DFT results

HSE06 predicts that InCrO2 in R-3m (+0.5% biaxial strain in the (11-20) plane) (remark: doubtful) has a calculated electronic band gap of 0.72 eV. vdW-DF-cx predicts that VFe₂Cu intermetallic in I4̄m2 (cell parameters taken from VCuPd₂) (remark: doubtful) has an electronic DOS in a window of about ±0.2 eV centered on the Fermi energy of 0.926 states/eV per atom, an average Fermi velocity of 2.268 10⁵ m/s, a spin polarization around the Fermi energy of -57.81 % and a highest spin magnetic moment among all atomic sites of 2.289 Bohr magnetons. In experiments on SrO (Fm-3m), the smallest direct gap is 5.79 eV (at X, at an unstated temperature, by optical measurements, on a single crystal). DD-RSH-CAM+SOC predicts that strontium oxide in P4₂/mnm has a calculated minimum direct band gap of 5.496 eV. optB88-vdW gives Sc2HfPd in P4/mmm a volume of 20.2 A^3/atom. GGA-PBEsol gives Ni2SnSb in P-6m2 (+1.2% biaxial strain in the (0001) plane) an electronic DOS in a window of about ±0.2 eV centered on the Fermi energy of 0.494 states/eV per atom, an average Fermi velocity of 6.596 10⁵ m/s, a Drude plasma energy ħω_p averaged over directions of 6.312 eV, an ωp (basal plane) of 6.998 eV, a Drude plasma frequency for light polarized along c of 4.645 eV and a direction-averaged ρλ of 9.575 10⁻¹⁶ Ω m². r²SCAN predicts that TaAg₃ intermetallic in P6̄m2 has a basal-plane resistivity due to electron-phonon scattering at 300 K of 11.54 μΩ-cm, a c-axis electron-phonon resistivity at 300 K of 34.38 μΩ-cm, an electron-phonon interaction constant lambda of 0.511 and a mean free path of electrons at 300 K of 9.621 nm. In the lab, unstrained ScNi4Au (MgSnCu4 type, F-43m) shows a = 6.828 Å (X-ray powder diffraction). r²SCAN gives ScNi₄Au intermetallic in F4̄3m (+3.6% uniaxial strain parallel to [111]) a lattice constant a of 6.795 Å, a volumetric mass density of 10.11 g/cm^3, an average nearest-neighbor distance of 2.511 Å, a shortest Au nearest-neighbour distance of 2.780 Å, a maximum first-shell bond length around gold of 3.009 Å and a mean transverse strain ε_trans of -0.939 %. HSE06 gives CTi₂ in P3̄m1 an electronic DOS in a window of about ±0.4 eV centered on the Fermi energy of 0.511 states/eV per atom. HISS predicts that ZnGaAlSO3 in P1 has a K0 of 100 GPa. vdW-DF-C09 predicts that BaLi₂AlS₄ (barium lithium aluminum sulfide) in I222 (cell parameters taken from BaAg₂AlS₄) has an electronic DOS in a window of about ±0.2 eV centered on the Fermi energy of 0.936 states/eV per atom. GGA-PBEsol gives ordered Mg₀.₂Zn₀.₈Te in I4̄ a static dielectric constant κ of 10.7. PET-OMAD-S (machine-learned potential) predicts that CdIn₄P₄Se in R3m has a volume of 25.9 A^3/atom. rVV10 predicts that HfZrSn₂S₈ (hafnium zirconium tin sulfide) in C2/m has a volume of 23.4 A^3/atom. HSE06 predicts that LuTaS₄ (lutetium tantalum sulfide) in C2/c ([001] axis strained by +1.5%, remaining dimensions unchanged) has a calculated electronic band gap of 1.26 eV. Experiment gives MgTiO3 (geikielite (hexagonal), R-3) a refractive index of 2.19 (mean index). N12 predicts that LiNbO3-type magnesium titanate in R3c has a wavenumber of the lowest-lying optical phonon at the Brillouin zone centre (negative if imaginary) of 246.8 cm^-1, an average high-frequency dielectric constant of 4.999, a static refractive index n(0) averaged over directions of 2.236 and a linear birefringence (e-ray index minus o-ray index) of -0.134. GGA-PBEsol predicts that V₄PdZn intermetallic in P4/mmm has a volume of 13.4 A^3/atom. r²SCAN gives SrB₂Se₄ in Cccm (cell parameters taken from SrB₂S₄) an average nearest-neighbor distance of 2.171 Å and an avg. NN distance at the Se site (2 neighbors) of 2.038 Å. r²SCAN predicts that orthorhombic platinum monogermanide (+3% (001) biaxial strain) (remark: without LO-TO splitting) has a highest-frequency Γ mode without LO–TO splitting of 242 cm^-1. GGA-PBEsol predicts that InAuNiSn intermetallic in P3m1 has an electronic DOS in a window of about ±0.2 eV centered on the Fermi energy of 0.500 states/eV per atom, an average Fermi velocity of 7.635 10⁵ m/s, a GH of 35.83 GPa, an aggregate Young's modulus Y (VRH) of 96.90 GPa, a stiffness matrix element C11 of 139.3 GPa and a stiffness matrix element C12 of 92.58 GPa. GGA-PBEsol gives Sn₃PbO₈ (tin lead oxide) in Pm a K0 of 115 GPa. r2SCAN-L predicts that MgCdZnSe₂S in C2 (remark: doubtful: it includes the strain energy of another functional's geometry) has a formation enthalpy of -0.99 eV atom⁻¹. HSE06+D3 predicts that carbon diselenide in Pa3̄ has a wavenumber of the lowest-lying optical phonon at the Brillouin zone centre (negative if imaginary) of 15.98 cm^-1. AK13 predicts that InBNAs in Amm2 has a direction-averaged hole mass mh (harmonic mean) of 0.299 m_0. When SrBr2 (P4/n) is measured, the density is 4.21 g/cm³. HSE06+D3 gives beta-strontium bromide in Fm3̄m a volumetric mass density of 4.102 g/cm^3, an average nearest-neighbor distance of 3.192 Å, a lattice constant a of 7.372 Å and an avg. NN distance at the Br site (3 neighbors) of 3.192 Å. optB88-vdW predicts that Zn₄S₂SeTe in I4̄ has a volume of 23.0 A^3/atom. optB88-vdW gives Au₂Ga₂Se₃Te in C2 (remark: doubtful: it includes the strain energy of another functional's geometry) a formation enthalpy of -0.26 eV atom⁻¹. HSE06 gives Sr₂MgS₃ (strontium magnesium sulfide) in P3̄m1 (cell parameters taken from Ca₂MgS₃) a calculated electronic band gap of 3.05 eV. r2SCAN+D3(BJ) gives lanthanum yttrium oxide in P2₁/m a wavenumber of the lowest-lying optical phonon at the Brillouin zone centre (negative if imaginary) of 92.63 cm^-1, an average high-frequency dielectric constant of 3.546 and a static refractive index n(0) averaged over directions of 1.883. HSE06 predicts that Hf2Ta3VC6 in P-3m1 has a calculated electronic band gap of 0.00 eV. optB88-vdW predicts that ZnN₆ (zinc nitride) in C2 (-1.6% (001) biaxial strain) has a calculated minimum direct band gap of 3.517 eV. HSE06 gives Al₃PAsSb in Cm (+2.25% [010]/[001] shear strain) a calculated electronic band gap of 1.27 eV. HSE06 predicts that MnCo2Al in Fm-3m (+1.6% biaxial strain in the (001) plane, other dimensions held) (remark: doubtful; without LO-TO splitting) has a highest-frequency Γ mode without LO–TO splitting of 277 cm^-1.